PtZrTiS6, sheet, +3% biaxial strain in its plane
functional: r²SCAN
hole eff. mass (directional harmonic avg.): 0.512 m₀
energy relative to the unstrained structure: 15.52 meV atom⁻¹
mean normal membrane stress (tension positive): 2.321 N/m

SeSn₂Te, 2D sheet
functional: GLLB-SC
remark: doubtful: the k-points may have missed a band edge, or a crossing of bands
electron effective mass: 0.12 m₀

AsBrCd₂ (P3m1, no. 156)
functional: PET-OMat-S+D3(BJ) (machine-learned potential)
remark: without LO-TO splitting
maximum zone-center phonon frequency (no LO-TO splitting): 212 cm^-1

ClY, 2D sheet, in-plane εxx = εyy = +2.4%
functional: PET-OMat-S (machine-learned potential)
energy relative to the unstrained structure: 8.091 meV atom⁻¹
mean normal membrane stress (tension positive): 1.675 N/m

HfO₈Si₃ (Immm, no. 71)
functional: r²SCAN
formation energy: -2.92 eV atom⁻¹

chalcopyrite As₂MgSi
functional: PW91
cell volume per atom: 24.5 Å³/atom

CsI₃V (P6₃/mmc, no. 194), in the ferromagnetic phase
functional: HSE03
magnetic moment: 0.60 μB/atom

S₃Se₅Ta₄ (Pm, no. 6), (001)-plane biaxial strain: +1%
functional: PBE+D3(BJ)
cell volume per atom: 21.0 Å³/atom

zinc-blende AlAs, (111)-plane biaxial strain: -1%
functional: WC
calculated Eg: 1.31 eV
measured: unstrained AlAs (zinc blende, F-43m): band gap 2.1 eV (photoresponse of surface barrier contact)

AlCdInO₄ (Imma, no. 74), (001)-plane biaxial strain: +3%
functional: HSE06@PBE
calculated Eg: 2.66 eV

Sn3Si3C4Ge2 (P3m1), at 10 GPa
functional: LDA
remark: doubtful
electronic DOS in a window of about ±0.4 eV centered on the Fermi energy: 0.146 states/eV per atom

PtS₄Zr (P2/m, no. 10), (100) plane strained biaxially by -4.5%, remaining dimensions unchanged
functional: PBE+rVV10L
calculated Eg: 0.22 eV